Calculated properties

Formula; Space group; System; Theory; Remark; Result; experimental value
MoCoP; P-62m; -; TPSS; doubtful: it includes the strain energy of another functional's geometry; E_f -0.63 eV per atom; -
BCRb; #194; -; WC; -; N(E) within ~0.2 eV of E_F 0.073 states/eV per atom; -
CHf3N3Nb; #107; -; DFT (r2SCAN); -; "density ρ 12.19 g/cm^3; average nearest-neighbor distance 2.226 Å; cell parameter a 4.522 Å; lattice constant c 9.094 Å; mean bond length between the Nb site and its 6 nearest neighbours 2.281 Å"; -
InIrRhTi; #119; -; DFT-LDA; -; V/N 15.0 Å³/atom; -
ordered Ga0.8Al0.2P0.8As0.2; #44; -; rMS-RPBEl; -; E_f -0.44 eV per atom; -
ω-Nb; -; -1.5% axial strain in the [1-100] direction; rMS-RPBEl; -; V/N 18.1 Å³/atom; unstrained Nb (Im-3m): volume 18.56 Å³/atom (diffraction)
BaCd2LaZn2; #164; -; DFT (PBEsol); -; "C33 48.24 GPa; C44 6.59 GPa; Drude plasma energy ħω_p averaged over directions 3.548 eV; Drude plasma frequency for light polarized in the basal plane 4.130 eV; Drude ħω_p (c-axis component) 1.909 eV; product of resistivity and electron mean free path, averaged over directions 16.48 10⁻¹⁶ Ω m²"; -
Cd2Mg2NaP3; #166; -; MACE-MPA-0 (machine-learned potential); -; lowest zone-center optical phonon frequency (negative if imaginary) 48.19 cm-1; -
CoMg4; #87; -; SevenNet-l3i5 (machine-learned potential); -; bulk modulus K 41 GPa; -
AsLa2Se; #166; -; OFR2; -; E_f -2.00 eV per atom; -
CrNi2Pt2; #12; -; DFT (PBEsol); "not the ground state; without LO-TO splitting"; highest optical phonon frequency at Γ 248 cm-1; -
AgRbTe; #129; -; TPSSh; -; V/N 33.3 Å³/atom; -
ordered InPSTe2.5Se0.5; #1; -; DFT (PBEsol); doubtful; ε_s 19.5; -
LiNi9Pd2; #164; at the lattice parameters of LiPd2Cu9; r2SCAN+rVV10; -; magnetization M 0.60 μB/atom; -
BaGeSiZn2; #107; -; DFT (r2SCAN); -; E_f -0.39 eV per atom; -
Ag4Nb; #87; -; vdW-DF2; -; V/N 19.6 Å³/atom; -
scheelite-type GeO4Zr; -; at a pressure of 15 GPa; DFT (PBEsol); -; bulk modulus K 288 GPa; GeO4Zr (I41/a): bulk modulus 238 GPa (high-pressure angle-dispersive powder X-ray diffraction)
MgGa2SiAs4; I-42m; -; DFT (PBEsol); -; V/N 23.0 Å³/atom; -
MAX-phase CGaMo2; -; (0001)-plane biaxial strain: -1%; DFT-LDA; -; "N(E) within ~0.2 eV of E_F 0.527 states/eV per atom; strain energy per atom 1.870 meV atom⁻¹; ⟨σ_∥⟩ (tension positive) -2.422 GPa"; -
ordered Ga0.5Al1.5NP; #156; (0001)-plane biaxial strain: +4.5%; DFT (r2SCAN); -; V/N 16.2 Å³/atom; -
AlNSc2V; #123; -; DFT (PBEsol); -; "Drude ħω_p (c-axis component) 3.244 eV; product of resistivity and electron mean free path, averaged over directions 17.36 10⁻¹⁶ Ω m²; resistivity–mean free path product in the basal plane 19.45 10⁻¹⁶ Ω m²; ρλ along the c-axis 14.30 10⁻¹⁶ Ω m²; polycrystalline Poisson's ratio ν (Hill average) 0.222; v_L (polycrystal) 8.029 km s⁻¹"; -
ordered Al0.5In0.5P0.5As0.25Sb0.25; #1; -; SOGGA; -; average electron effective mass 0.11 m₀; -
NaAgAl2S2Te2; C2; -; DFT (r2SCAN); -; highest Γ-point phonon frequency of the simulation cell 430.7 cm-1; -
Cd3SnTe4; #121; -; DFT (r2SCAN); doubtful; average electron effective mass 0.26 m₀; -
CrMo3Ru2; #166; (11-20) plane strained biaxially by +2.4%, remaining dimensions unchanged; TM; -; "strain energy per atom 29.65 meV atom⁻¹; ⟨σ_∥⟩ (tension positive) 13.14 GPa"; -
palmierite-type Ba3Nb2O8; #166; (10-10)-plane biaxial strain: -3%; SevenNet-0 (machine-learned potential); -; V/N 17.8 Å³/atom; unstrained Ba3Nb2O8 (R-3m): volume 17.29 Å³/atom (diffraction)
Mg6NbPb3V2; #12; -; DFT (r2SCAN); -; mean bond length between the V site and its 12 nearest neighbours 3.077 Å; -
Br4Cs2Fr3H; #12; -; DFT (PBEsol); doubtful; hole effective mass m_h* harmonically averaged over directions 2.410 m₀; -
Be2SnSiP4; I-4; +2% biaxial strain in the (001) plane; optB86b-vdW; -; computed band gap E_g 0.99 eV; -
In5AlN3P3; P3m1; -; WC; -; V/N 19.7 Å³/atom; -
ordered P2Se0.5S0.5; #2; -; HSE06+D3(BJ); -; "hole effective mass m_h* harmonically averaged over directions 0.605 m₀; highest Γ-point phonon frequency of the simulation cell 528.1 cm-1; alloy formation enthalpy from the C2/m parent compounds P2Se and P2S -1.426 meV atom⁻¹"; -
BiK2Mg2P; #99; -; DFT (r2SCAN); without LO-TO splitting; highest optical phonon frequency at Γ 298 cm-1; -